DFT results

1. monoclinic PdPt2Ni3Ge2Si (space group Pm): DFT (PBEsol) mean atomic volume 13 Å³/atom
2. rock-salt yttrium monobismuthide (space group Fm-3m): DFT (PBE) mean atomic volume 32 Å³/atom
3. rhombohedral cadmium silicon diarsenide (space group R3m): DFT (PBEsol) mean atomic volume 25 Å³/atom
4. rhombohedral V3CrTe6 (space group R-3): DFT (PBE) mean atomic volume 25 Å³/atom
5. tetragonal niobium monophosphide (space group I41md): PET-MAD-S 1.6+D3(BJ) (machine-learned potential) mean atomic volume 16 Å³/atom
6. Ni6CuAg2In3 (space group P-6m2): PET-OMat-S (machine-learned potential) mean atomic volume 16 Å³/atom
7. trigonal In2AlAs3 (space group P3m1): DFT (PBEsol) mean atomic volume 26 Å³/atom
8. pyrite-type cobalt ditelluride: DFT (PBE) mean atomic volume 21 Å³/atom; vs expt.: CoTe2 (Pnnm): volume 21.60 Å³/atom (diffraction)
9. trigonal In2PSb (space group P3m1): DFT (PBEsol) mean atomic volume 30 Å³/atom
10. 1T-SnSSe: DFT-LDA mean atomic volume 23 Å³/atom
11. 4H-carborundum: DFT (PBE) mean atomic volume 10 Å³/atom; vs expt.: SiC (R3m): volume 10.33 Å³/atom (diffraction)
12. cubic Ca3NAs: r2SCAN meta-GGA mean atomic volume 21 Å³/atom; vs expt.: Ca3NAs (Pnma): volume 21.59 Å³/atom (diffraction)
13. monoclinic TaNb3O10 (space group Pm): r2SCAN meta-GGA mean atomic volume 17 Å³/atom
14. monoclinic Al5InP6 (space group Cm): DFT (PBEsol) mean atomic volume 21 Å³/atom
15. Mo2SSe3 (space group P2/m): PET-MAD-S 1.6+D3(BJ) (machine-learned potential) mean atomic volume 20 Å³/atom
16. monoclinic In4AlGaAs6 (space group Cm): SevenNet-l3i5 (machine-learned potential) mean atomic volume 28 Å³/atom